## chromium gallium carbide MAX phase (P63/mmc, no. 194), biaxial ε∥ = -1%, (0001) plane
LDA results
theoretical band gap: 0.0 eV
experiment: unstrained Cr2GaC (Cr2AlC type, P63/mmc): band gap = 0 eV (a metal, no gap)

## tetragonal Li2SrGeSe4 (I-42m, no. 121)
HSE results
theoretical band gap: 2.3 eV

## orthorhombic SrIrIn (Pnma, no. 62)
GGA-PBEsol results
theoretical band gap: 0.0 eV

## tetragonal Pb6CdS7 (I4/mmm, no. 139)
HSE results
theoretical band gap: 1.2 eV

## monoclinic TlKIn2O2 (Cm, no. 8)
MGGAC results
theoretical band gap: 0.0 eV

## chalcopyrite-type zinc tin phosphide, biaxial ε∥ = +3%, (110) plane
PBE0 results
theoretical band gap: 1.8 eV
experiment: unstrained ZnSnP2 (chalcopyrite, I-42d): band gap = 1.45 eV

## hexagonal CaIrO3 (calcium iridate) (P6322, no. 182), at 2 GPa
HSE results
theoretical band gap: 0.0 eV
experiment: CaIrO3 (post-perovskite, Cmcm) at ambient pressure: band gap = 0.34 eV (resistivity)

## orthorhombic Mg2Hg2S3Se (Cmm2, no. 35)
HSE results
theoretical band gap: 1.9 eV

## monoclinic Zn2HgS2Te (Cm, no. 8)
TASK results
theoretical band gap: 1.6 eV

## cubic BaSr3O4 (Pm-3m, no. 221)
GGA-PBEsol results
theoretical band gap: 2.3 eV

## rhombohedral Ti2Nb2CrN5 (R-3m, no. 166), R-3m configuration, 14% heteroatomic pairs
r²SCAN results
theoretical band gap: 0.0 eV

## tetragonal Nb5V2 (I4/mmm, no. 139)
LAK results
theoretical band gap: 0.0 eV

## trigonal Ti6O (P-31m, no. 162)
r²SCAN results
theoretical band gap: 0.0 eV

## AlSeCl (Pmmn), at 1.5 GPa
DD-r2SCANH results
theoretical band gap: 2.6 eV

## Mg2Pb3GeSn2Te8 (C2/m)
HSE results
theoretical band gap: 0.6 eV

## orthorhombic C4H5NO3 (P212121, no. 19), at 4 GPa
HSE06+D3 results
theoretical band gap: 5.7 eV

## hexagonal GaB2N3 (P-6m2, no. 187), at the lattice parameters of AlB2N3
r2SCAN+rVV10 results
theoretical band gap: 0.0 eV

## Y2CoNi3Si4 (P-4m2), +1% biaxial strain in the (100) plane
r²SCAN results
theoretical band gap: 0.0 eV

## LaAlO3 (P3m1)
r²SCAN results
theoretical band gap: 2.8 eV
experiment: LaAlO3 (amorphous): band gap = 5.6 eV

## orthorhombic CuInS2 (copper indium sulfide) (Aem2, no. 39)
HSE results
theoretical band gap: 0.5 eV
experiment: CuInS2 (I-42d): band gap = 1.5 eV (optical absorption and thermoreflectance)

## orthorhombic ZrTe5 (zirconium pentatelluride) (Cmcm, no. 63), strained +2.25% in shear between [001] and [010]
rev-vdW-DF2 results
theoretical band gap: 0.0 eV
experiment: unstrained ZrTe5 (orthorhombic Cmcm): band gap = 0.01 eV (single crystal, 2 K, magneto-optical transmission)

## tetragonal CaAu4Ag2 (I4/mmm, no. 139)
GGA-PBEsol results
theoretical band gap: 0.0 eV

## CuAl6 (C2/m)
rSCAN results
theoretical band gap: 0.0 eV

## NbBSe (R-3m)
HSE results
theoretical band gap: 0.0 eV

## monoclinic Mg3WN4 (C2/m, no. 12), +1% biaxial strain parallel to (001), zero out-of-plane strain
RS-DDH results
theoretical band gap: 3.5 eV

## triclinic BaAg2GeSSe3 (P1, no. 1)
GW (G0W0@r2SCAN) results
theoretical band gap: 1.3 eV

## NiAs-type barium oxide (P63/mmc, no. 194), biaxial ε∥ = -2.4%, (11-20) plane
evGW0@r2SCAN results
theoretical band gap: 3.9 eV
experiment: unstrained BaO (rocksalt, Fm-3m): band gap = 4.0 eV

## orthorhombic Zn2CdSe3 (Cmc21, no. 36)
RS-DDH results
theoretical band gap: 2.1 eV

## rhombohedral MnTeS2 (R-3m, no. 166), biaxial ε∥ = +2%, (0001) plane
HSE results
theoretical band gap: 0.0 eV

## cubic CsRbCdNiF6 (F-43m, no. 216), ferromagnetic configuration
GW (G0W0@r2SCAN) results
theoretical band gap: 5.8 eV

## Hf2InTe4 (P2/m), +3% uniaxial strain along [010]
SCAN+rVV10 results
theoretical band gap: 0.0 eV

## trigonal In2PAs (P-3m1, no. 164), P-3m1 configuration, 12% heteroatomic pairs
HSE results
theoretical band gap: 0.0 eV